First-principles data

1. cubic lanthanum copper oxide (LaCuO₃) in No. 221: PBE formation energy from the elements -2.0 eV per atom
2. orthorhombic tantalum molybdenum boride (Ta₂Mo₃B₄) in No. 59, spin-restricted: PBE formation energy from the elements -0.6 eV per atom
3. trigonal vanadium rhenium chloride (VReCl₆) in No. 163: r²SCAN+U+rVV10 formation energy from the elements -1.2 eV per atom
4. rhombohedral manganese chromium vanadium selenide (MnCr₂VSe₆) in No. 148: r²SCAN formation energy from the elements -0.9 eV per atom
5. tetragonal yttrium hafnium silicide (YHfSi) in No. 139: r²SCAN formation energy from the elements -0.7 eV per atom
6. tetragonal intermetallic ThRh₂Zn₂ in No. 139: PBE formation energy from the elements -0.5 eV per atom
7. rhombohedral thallium fluoride (TlF₃) in No. 167: r²SCAN formation energy from the elements -2.0 eV per atom [expt.: TlF3 (Pnma): formation enthalpy = -573.2 kJ/mol (298 K)]
8. cubic YOF in No. 216: r²SCAN formation energy from the elements -4.2 eV per atom [expt.: YOF (R-3m): formation enthalpy = -1235 kJ/mol, or -4.266 eV/atom (powder, 298 K, oxide melt drop solution calorimetry)]
9. tetragonal lead gold sulfide (PbAu₂S₂) in No. 92: r²SCAN+rVV10 formation energy from the elements -0.3 eV per atom
10. orthorhombic cesium titanium oxide (Cs₂TiO₃) in No. 63: HSE06 formation energy from the elements -2.5 eV per atom
11. monoclinic Pd₃SeS₃Cl₂ in No. 8: r²SCAN+rVV10 formation energy from the elements -0.5 eV per atom
12. tetragonal zirconium platinum antimonide (Zr₃Pt₄Sb₄) in No. 121: r²SCAN formation energy from the elements -1.0 eV per atom
13. tetragonal cesium sodium silver fluoride (CsNaAgF₆) in No. 129: r²SCAN formation energy from the elements -1.9 eV per atom
14. monoclinic KClO3 in P21/m: r²SCAN formation energy from the elements -0.8 eV per atom [expt.: formation enthalpy = -397.7 kJ/mol (298.15 K, National Bureau of Standards evaluation of thermochemical measurements)]
15. trigonal ordered Zr₀.₅Ti₁.₅Sb in No. 164: r²SCAN formation energy from the elements -0.5 eV per atom
16. tetragonal gold chloride (AuCl) in No. 141: r²SCAN+rVV10 formation energy from the elements -0.3 eV per atom [expt.: formation enthalpy = -35 kJ/mol (298 K, thermochemical tables)]
17. hexagonal intermetallic La₆Mg₇Ag₅ in No. 189: r²SCAN formation energy from the elements -0.2 eV per atom
18. orthorhombic tantalum tungsten boride (TaW₂B₄) in No. 71: PBE formation energy from the elements -0.5 eV per atom
19. K2CoTe2 in Ibam: r²SCAN formation energy from the elements -0.8 eV per atom
20. monoclinic ordered Ba₀.₅Sr₀.₅SiO₃ in No. 15: r²SCAN formation energy from the elements -3.2 eV per atom
21. rhombohedral sodium indium telluride (NaInTe₂) in No. 166: PBE formation energy from the elements -0.5 eV per atom
22. monoclinic AlCrO₄H₂ in No. 7: PBE formation energy from the elements -1.9 eV per atom
23. cubic Ag₃SCl in No. 221: r²SCAN formation energy from the elements -0.2 eV per atom
24. Pt2CuAl in Fm-3m: r²SCAN formation energy from the elements -0.7 eV per atom